monoclinic Sr₂Pb₂Ge₂Sb₃As (Cm); r2SCAN; mass per unit volume: 6.339 g/cm³; average distance from each atom to its closest neighbor: 2.930 angstrom; unit-cell edge length a: 18.70 angstrom; length of lattice vector b: 4.381 angstrom; unit-cell parameter c: 7.583 angstrom; conventional-cell β: 97.78 degrees
monoclinic diphosphorus trisulfide (P2₁/c); r2SCAN+D3(BJ); mass per unit volume: 2.325 g/cm³; average distance from each atom to its closest neighbor: 2.124 angstrom; unit-cell edge length a: 4.378 angstrom; length of lattice vector b: 9.598 angstrom; unit-cell parameter c: 11.57 angstrom; conventional-cell β: 111.6 degrees
tetragonal RuCu₂Al₃ (P4/mmm); r2SCAN; mass per unit volume: 6.540 g/cm³; average distance from each atom to its closest neighbor: 2.557 angstrom; unit-cell edge length a: 3.013 angstrom; unit-cell parameter c: 8.646 angstrom; mean distance d_avg of the 14 nearest atoms from the Cu site: 2.752 angstrom
tetragonal AgMgZnGaS₄ (I-4); r2SCAN; mass per unit volume: 3.856 g/cm³; average distance from each atom to its closest neighbor: 2.344 angstrom; unit-cell edge length a: 5.656 angstrom; unit-cell parameter c: 10.65 angstrom; mean nearest-neighbour (NN) distance of zinc for a coordination number of 4: 2.343 angstrom; mean nearest-neighbour (NN) distance of magnesium for a coordination number of 4: 2.452 angstrom
CdHg2Mn2O5 (R3m); r2SCAN; mass per unit volume: 7.634 g/cm³; average distance from each atom to its closest neighbor: 2.082 angstrom; unit-cell edge length a: 3.468 angstrom; unit-cell parameter c: 44.07 angstrom; mean distance d_avg of the 4 nearest atoms from the Mn site: 2.035 angstrom
orthorhombic HfTa₃Pd₂Sb₆ (Fmm2); r2SCAN; mass per unit volume: 11.09 g/cm³; average distance from each atom to its closest neighbor: 2.838 angstrom; unit-cell edge length a: 7.653 angstrom; length of lattice vector b: 7.779 angstrom; unit-cell parameter c: 16.75 angstrom; mean nearest-neighbour (NN) distance of tantalum for a coordination number of 9: 2.913 angstrom
Ga5N4P (Imm2); r2SCAN; mass per unit volume: 5.633 g/cm³; average distance from each atom to its closest neighbor: 1.989 angstrom; unit-cell edge length a: 3.311 angstrom; length of lattice vector b: 16.68 angstrom; unit-cell parameter c: 4.649 angstrom; mean nearest-neighbour (NN) distance of gallium for a coordination number of 2: 1.973 angstrom
monoclinic Pb₃SiCl₂ (C2/m); r2SCAN; mass per unit volume: 6.582 g/cm³; average distance from each atom to its closest neighbor: 2.894 angstrom; mean nearest-neighbour (NN) distance of lead for a coordination number of 6: 3.133 angstrom
tetragonal BaZrAg (P4/nmm); r2SCAN; mass per unit volume: 6.005 g/cm³; average distance from each atom to its closest neighbor: 3.129 angstrom; unit-cell edge length a: 4.757 angstrom; unit-cell parameter c: 8.222 angstrom; mean distance d_avg of the 4 nearest atoms from the Ag site: 2.897 angstrom
orthorhombic Ti₂CoP (Amm2); PBEsol; mass per unit volume: 5.750 g/cm³; average distance from each atom to its closest neighbor: 2.379 angstrom; unit-cell edge length a: 3.531 angstrom; length of lattice vector b: 3.326 angstrom; unit-cell parameter c: 9.130 angstrom; mean radius of the first coordination shell around the titanium site: 2.663 angstrom
monoclinic LiCu₃O₂ (P2); r2SCAN; mass per unit volume: 5.086 g/cm³; average distance from each atom to its closest neighbor: 1.823 angstrom; unit-cell edge length a: 4.174 angstrom; length of lattice vector b: 4.294 angstrom; unit-cell parameter c: 8.369 angstrom; conventional-cell β: 91.79 degrees
cubic KNaTa₂O₆ (Fm-3m), -1.5% equibiaxial strain in (001); HSE06; mass per unit volume: 7.100 g/cm³; average distance from each atom to its closest neighbor: 2.123 angstrom; minimum first-shell coordination distance d_min of Ta: 1.953 angstrom; first-shell Ta bond distance (max.): 1.993 angstrom; strain component in the direction normal to (001): 0.544 %
Ca2As2O7 (P-1); r2SCAN; mass per unit volume: 3.972 g/cm³; average distance from each atom to its closest neighbor: 1.800 angstrom; unit-cell edge length a: 6.635 angstrom; length of lattice vector b: 6.972 angstrom; unit-cell parameter c: 6.998 angstrom; mean radius of the first coordination shell around the arsenic site: 1.753 angstrom
L12 Ni₃Pd (Pm-3m); r2SCAN; mass per unit volume: 9.981 g/cm³; average distance from each atom to its closest neighbor: 2.552 angstrom; unit-cell edge length a: 3.609 angstrom; mean distance d_avg of the 12 nearest atoms from the Pd site: 2.552 angstrom
rhombohedral Zr₂NbMoC₃ (R3m); r2SCAN; mass per unit volume: 7.359 g/cm³; average distance from each atom to its closest neighbor: 2.231 angstrom; unit-cell edge length a: 3.184 angstrom; unit-cell parameter c: 31.39 angstrom; mean radius of the first coordination shell around the zirconium site: 2.306 angstrom
rhombohedral SnGe₅C₂ (R3m); r2SCAN; mass per unit volume: 5.600 g/cm³; average distance from each atom to its closest neighbor: 2.132 angstrom; unit-cell edge length a: 3.734 angstrom; unit-cell parameter c: 37.26 angstrom; mean distance d_avg of the 4 nearest atoms from the C site: 2.090 angstrom
monoclinic NaAsS₂ (Pm); PBEsol; mass per unit volume: 3.100 g/cm³; average distance from each atom to its closest neighbor: 2.386 angstrom; unit-cell edge length a: 4.062 angstrom; length of lattice vector b: 3.677 angstrom; unit-cell parameter c: 5.823 angstrom; conventional-cell β: 93.68 degrees; vs lab value: NaAsS2 (monoclinic, P21/c): density 2.86 g/cm³ (directly measured density)
orthorhombic nickel monosilicide (Immm); PBEsol; mass per unit volume: 5.907 g/cm³; average distance from each atom to its closest neighbor: 2.330 angstrom; unit-cell edge length a: 3.027 angstrom; length of lattice vector b: 4.956 angstrom; unit-cell parameter c: 6.505 angstrom; mean distance d_avg of the 6 nearest atoms from the Ni site: 2.340 angstrom; vs lab value: NiSi (B31 (MnP type), Pnma): density 5.86 g/cm³
rhombohedral CdHg₃ZnSe₅ (R3m); r2SCAN; mass per unit volume: 6.965 g/cm³; average distance from each atom to its closest neighbor: 2.603 angstrom; unit-cell edge length a: 4.286 angstrom; unit-cell parameter c: 52.80 angstrom; mean distance d_avg of the 4 nearest atoms from the Se site: 2.632 angstrom
tetragonal BaAu₄ZnIn (I-4m2); PBEsol; mass per unit volume: 12.79 g/cm³; average distance from each atom to its closest neighbor: 2.830 angstrom; unit-cell edge length a: 7.174 angstrom; unit-cell parameter c: 5.577 angstrom; mean distance d_avg of the 20 nearest atoms from the Ba site: 3.526 angstrom
HfZrPtTe4S2 (Cm); r2SCAN+rVV10; mass per unit volume: 6.981 g/cm³; average distance from each atom to its closest neighbor: 2.615 angstrom; unit-cell edge length a: 16.58 angstrom; length of lattice vector b: 3.759 angstrom; unit-cell parameter c: 8.427 angstrom; conventional-cell β: 109.7 degrees
FeB-type hafnium monosilicide (Pnma); r2SCAN; mass per unit volume: 10.16 g/cm³; average distance from each atom to its closest neighbor: 2.576 angstrom; unit-cell edge length a: 6.860 angstrom; length of lattice vector b: 3.771 angstrom; unit-cell parameter c: 5.222 angstrom; mean distance d_avg of the 7 nearest atoms from the Hf site: 2.744 angstrom; vs lab value: density 10.28 g/cm³ (X-ray), a = 6.889, b = 3.772, c = 5.223 Å (diffraction, on the paper's own axes)
CuCNTe (P63mc); PBEsol; mass per unit volume: 3.927 g/cm³; average distance from each atom to its closest neighbor: 1.570 angstrom; unit-cell edge length a: 4.276 angstrom; unit-cell parameter c: 11.60 angstrom
monoclinic Zr₄Ga₃Si₅ (Cm); r2SCAN; mass per unit volume: 5.706 g/cm³; average distance from each atom to its closest neighbor: 2.622 angstrom; unit-cell edge length a: 7.527 angstrom; length of lattice vector b: 7.516 angstrom; unit-cell parameter c: 7.589 angstrom; conventional-cell β: 104.4 degrees
tetragonal LuRu₂P₂ (I4/mmm); PBEsol; mass per unit volume: 9.787 g/cm³; average distance from each atom to its closest neighbor: 2.456 angstrom; unit-cell edge length a: 3.996 angstrom; unit-cell parameter c: 9.332 angstrom; mean distance d_avg of the 16 nearest atoms from the Lu site: 3.060 angstrom
MgCdZnTe2Se (C2); r2SCAN; mass per unit volume: 4.927 g/cm³; average distance from each atom to its closest neighbor: 2.619 angstrom; unit-cell edge length a: 6.208 angstrom; length of lattice vector b: 18.77 angstrom; unit-cell parameter c: 6.205 angstrom; conventional-cell β: 90.08 degrees
Gd2Co2SiGe5 (Amm2); PBEsol; mass per unit volume: 8.070 g/cm³; average distance from each atom to its closest neighbor: 2.402 angstrom; unit-cell edge length a: 5.939 angstrom; length of lattice vector b: 5.933 angstrom; unit-cell parameter c: 9.620 angstrom; average nearest-neighbor distance for silicon atoms: 2.165 angstrom
Ga3GeCN3 (Pm); r2SCAN; mass per unit volume: 6.051 g/cm³; average distance from each atom to its closest neighbor: 1.932 angstrom; unit-cell edge length a: 5.216 angstrom; length of lattice vector b: 3.195 angstrom; unit-cell parameter c: 5.531 angstrom; conventional-cell β: 90.13 degrees
rhombohedral B₄P₂AsSb (R3m); r2SCAN; mass per unit volume: 4.567 g/cm³; average distance from each atom to its closest neighbor: 2.010 angstrom; unit-cell edge length a: 3.382 angstrom; unit-cell parameter c: 33.23 angstrom; mean distance d_avg of the 4 nearest atoms from the B site: 2.075 angstrom
Ga2Sb2S3Te3 (R-3m); r2SCAN+D3(BJ); mass per unit volume: 5.802 g/cm³; average distance from each atom to its closest neighbor: 2.729 angstrom; unit-cell edge length a: 3.839 angstrom; unit-cell parameter c: 57.97 angstrom; mean distance d_avg of the 6 nearest atoms from the Ga site: 2.597 angstrom
tetragonal NiCu₃Al₄ (P4/mmm); r2SCAN; mass per unit volume: 5.898 g/cm³; average distance from each atom to its closest neighbor: 2.522 angstrom; unit-cell edge length a: 2.915 angstrom; unit-cell parameter c: 11.84 angstrom; mean distance d_avg of the 14 nearest atoms from the Ni site: 2.669 angstrom
cubic Ba₂NbSnO₆ (Fm-3m); r2SCAN; mass per unit volume: 6.477 g/cm³; average distance from each atom to its closest neighbor: 2.214 angstrom; unit-cell edge length a: 8.421 angstrom; mean distance d_avg of the 6 nearest atoms from the Nb site: 1.995 angstrom